Simulation summary

## Co4Ni3Cu [P2/m]
r2SCAN results
magnetization M: 1.17 μB per atom

## VPtS3Se [P3m1, #156], (0001)-layered antiferromagnetic order
HSE06+D3(BJ) results
magnetization M: 0.00 μB per atom

## MoSi3C4 [Fmm2, #42], Aem2 site ordering
PBEsol results
magnetization M: 0.19 μB per atom

## Rb2AgHoF6 [P4/mcc, #124]
HSE06 results
magnetization M: 0.40 μB per atom

## CoNi7 [Fm-3m, #225], under biaxial strain of -1.5% in the (001) plane
PBEsol results
magnetization M: 0.74 μB per atom

## Mn2Co3NiAu2N [Fmm2, #42], under biaxial strain of -1.5% in the (001) plane
PBEsol results
magnetization M: 1.09 μB per atom

## TiCo2Ge [Fm-3m]
r2SCAN results
magnetization M: 0.50 μB per atom
measured: saturation moment per atom = 0.4975 μB (polycrystal, 2 K, SQUID-VSM saturation magnetization)

## CoNi4 [I4/m, #87], sheared by +4.5% between the [110] and [001] axes
LDA results
magnetization M: 0.80 μB per atom

## ErTl3 [Pm-3m, #221]
PBEsol results
remark: not the ground state
magnetization M: 0.62 μB per atom

## Ti [Fd-3m, #227]
r2SCAN results
magnetization M: 1.16 μB per atom

## Fe2CoAlC [P4/mmm, #123]
PBEsol results
magnetization M: 0.37 μB per atom

## C16H28CuN2O2 [C2/c, #15]
CAM-B3LYP results
magnetization M: 0.02 μB per atom

## BaReF6 [R-3m, #166]
TM results
magnetization M: 0.38 μB per atom

## Y2Fe17 [R-3m, #166]
BEEF-vdW results
magnetization M: 1.79 μB per atom
measured: saturation moment per atom = 1.737 μB (10 K, neutron powder diffraction)

## NiGaSi2O6 [R3], R3 order with 100% unlike pairs
vdW-DF2 results
magnetization M: 0.11 μB per atom

## CoPtCuAl3 [Pmm2, #25]
HSE06 results
magnetization M: 0.34 μB per atom

## VMnIrRh [Pmmm, #47]
N12 results
remark: doubtful
magnetization M: 0.38 μB per atom

## TmAgSe2 [P-42_1m, #113]
MS-B86bl results
magnetization M: 0.49 μB per atom

## GdSc2ZnN [P4/mmm], at 7.5 GPa
PBEsol+SOC results
magnetization M: 1.47 μB per atom

## RbCo3O6 [C2/m]
PBEsol results
magnetization M: 0.20 μB per atom

## PdCo6Au2In3 [P3m1]
TASK results
magnetization M: 0.95 μB per atom

## WTi5Al2 [P-4m2, #115]
HSEsol results
magnetization M: 0.63 μB per atom

## PtNiF2 [R-3m, #166], under biaxial strain of +1.2% in the (0001) plane
LDA results
magnetization M: 0.50 μB per atom

## Mg4TiAg5 [P4/mmm]
r2SCAN results
magnetization M: 0.11 μB per atom